[DFT (r2SCAN)] ThAuIn (P-62m): volume = 25 Å3/atom
[DFT (r2SCAN)] Cs2BiH (Pnma): volume = 44 Å3/atom
[DFT-PBEsol] AuGa₈ (I4/mmm): volume = 17 Å3/atom
[DFT (r2SCAN)] LaTcPO (P4/nmm): volume = 18 Å3/atom
[DFT (r2SCAN)] ordered CsK₀.₅Na₀.₅Te (Cmcm): volume = 47 Å3/atom
[rev-vdW-DF2] Li₂CN₂ (I4/mmm): volume = 12 Å3/atom [measured: volume = 11.78 Å³/atom (diffraction)]
[DFT (r2SCAN)] MgRh₂ (Fd-3m): volume = 16 Å3/atom
[r2SCAN+D4] NbNBr₂ (Imm2): volume = 25 Å3/atom
[DFT (r2SCAN)] ZnBe(SeCN)₄ (I-4): volume = 20 Å3/atom
[r2SCAN+rVV10] Na₃In₅Si₈O₂₄ (C2): volume = 12 Å3/atom
[DFT-PBE] AuZrN₂ (P6₃/mmc): volume = 15 Å3/atom
[r2SCAN+rVV10] Sr₃Cd₆Sb₄P₂ (C2/m): volume = 28 Å3/atom